Within HSEsol, ScBiAl<sub>2</sub>O<sub>6</sub> (R3, #146) is found to have a theoretical largest eigenvalue gap in the neighborhood of the Fermi level of 4.112 eV and a theoretical HOMO-LUMO energy gap ΔE<sub>HL</sub> of 4.112 eV. Within HSE06 hybrid DFT, potassium telluride (Fm-3m, #225) is found to have a theoretical largest eigenvalue gap in the neighborhood of the Fermi level of 2.955 eV and a theoretical HOMO-LUMO energy gap ΔE<sub>HL</sub> of 2.955 eV. Sb<sub>2</sub>STe<sub>2</sub> (R3m, #160) was studied in optB88-vdW, where its theoretical largest eigenvalue gap in the neighborhood of the Fermi level equals 0.446 eV and its theoretical HOMO-LUMO energy gap ΔE<sub>HL</sub> equals 0.446 eV. Neutral V<sub>Hf</sub> (site 2 of 2) in Hf<sub>2</sub>ZrSnO<sub>8</sub> (Pmmm, #47) (24 atoms per supercell) was studied in vdW-DF, where its theoretical largest eigenvalue gap in the neighborhood of the Fermi level equals 1.845 eV and its theoretical HOMO-LUMO energy gap ΔE<sub>HL</sub> equals 0.000 eV. In experiments on undoped HfO2 (monoclinic, P21/c), the band gap is 5.7 eV. Zr<sub>Hf</sub> in o-hafnium oxide (Pca2<sub>1</sub>, #29) (25% Zr-doped) was studied in GW (G0W0 from PBE), where its theoretical largest eigenvalue gap in the neighborhood of the Fermi level equals 5.622 eV and its theoretical HOMO-LUMO energy gap ΔE<sub>HL</sub> equals 5.622 eV. Cd<sub>Zn</sub> in K<sub>4</sub>ZnAs<sub>2</sub> (R-3m, #166) (1 out of 4) was studied in DFT (PBEsol), where its theoretical largest eigenvalue gap in the neighborhood of the Fermi level equals 0.732 eV and its theoretical HOMO-LUMO energy gap ΔE<sub>HL</sub> equals 0.732 eV. Within r2SCAN meta-GGA, Se<sub>Te</sub> (next to 4 Zn) in MgZn<sub>2</sub>Te<sub>3</sub> (P3m1, #156) (1 out of 12) is found to have a theoretical largest eigenvalue gap in the neighborhood of the Fermi level of 1.773 eV and a theoretical HOMO-LUMO energy gap ΔE<sub>HL</sub> of 1.773 eV. Experimentally, Ga2AlN3 (alloy, P63mc) has a band gap of 4.09 eV (film, photoluminescence peak). Ga<sub>2</sub>AlN<sub>3</sub> (Cmc2<sub>1</sub>, #36) was studied in DFT (PBEsol), where its theoretical largest eigenvalue gap in the neighborhood of the Fermi level equals 2.603 eV and its theoretical HOMO-LUMO energy gap ΔE<sub>HL</sub> equals 2.603 eV. In experiments on Cu2CdGeSe4 (I-42m), the band gap is 1.29 eV (stannite, 300 K, indirect). stannite Cu2CdGeSe4 (I-42m) was studied in r2SCAN meta-GGA, where its theoretical largest eigenvalue gap in the neighborhood of the Fermi level equals 0.246 eV and its theoretical HOMO-LUMO energy gap ΔE<sub>HL</sub> equals 0.154 eV. Experimentally, In0.25Ga0.75N (alloy, wurtzite, P63mc) has a band gap of 2.71 eV (film, spectroscopic ellipsometry). Neutral Ga<sub>i</sub> in ordered In<sub>0.25</sub>Ga<sub>0.75</sub>N (P6<sub>3</sub>mc, #186) (48 atoms per supercell) was studied in DFT (PBE), where its theoretical largest eigenvalue gap in the neighborhood of the Fermi level equals 1.178 eV and its theoretical HOMO-LUMO energy gap ΔE<sub>HL</sub> equals 0.000 eV. Experimentally, CdSnO3 (Pnma) has a band gap of 3.0 eV (powder). cadmium metastannate (R32, #155) was studied in DFT (PBEsol), where its theoretical largest eigenvalue gap in the neighborhood of the Fermi level equals 0.508 eV and its theoretical HOMO-LUMO energy gap ΔE<sub>HL</sub> equals 0.508 eV. Measurements on undoped ZnSe (F-43m) find a band gap of 2.82 eV. In<sub>Zn</sub> in zinc selenide (1 out of 16) was studied in DFT-LDA, where its theoretical largest eigenvalue gap in the neighborhood of the Fermi level equals 0.833 eV and its theoretical HOMO-LUMO energy gap ΔE<sub>HL</sub> equals 0.000 eV. Measurements on undoped KTa0.5Nb0.5O3 (alloy) find a band gap of 3.6 eV. Cl<sub>O</sub> (next to 2 Ta) in ordered KTa<sub>0.5</sub>Nb<sub>0.5</sub>O<sub>3</sub> (P4/mmm, #123) (16.7% Cl-doped) was studied in LAK (remark: doubtful), where its theoretical largest eigenvalue gap in the neighborhood of the Fermi level equals 1.304 eV. ordered Sn<sub>0.5</sub>Ge<sub>0.5</sub>O<sub>2</sub> (Cmmm, #65) was studied in PBEsol+D3(BJ), where its theoretical largest eigenvalue gap in the neighborhood of the Fermi level equals 0.593 eV and its theoretical HOMO-LUMO energy gap ΔE<sub>HL</sub> equals 0.593 eV. Within HSE06 hybrid DFT, Zn<sub>6</sub>STe<sub>5</sub> (P-4m2, #115) is found to have a theoretical largest eigenvalue gap in the neighborhood of the Fermi level of 2.036 eV and a theoretical HOMO-LUMO energy gap ΔE<sub>HL</sub> of 2.036 eV. Ba<sub>2</sub>SrZr<sub>2</sub>SnO<sub>9</sub> (Cmmm, #65) was studied in HSE06+D3(BJ)-ATM, where its theoretical largest eigenvalue gap in the neighborhood of the Fermi level equals 5.221 eV and its theoretical HOMO-LUMO energy gap ΔE<sub>HL</sub> equals 5.221 eV.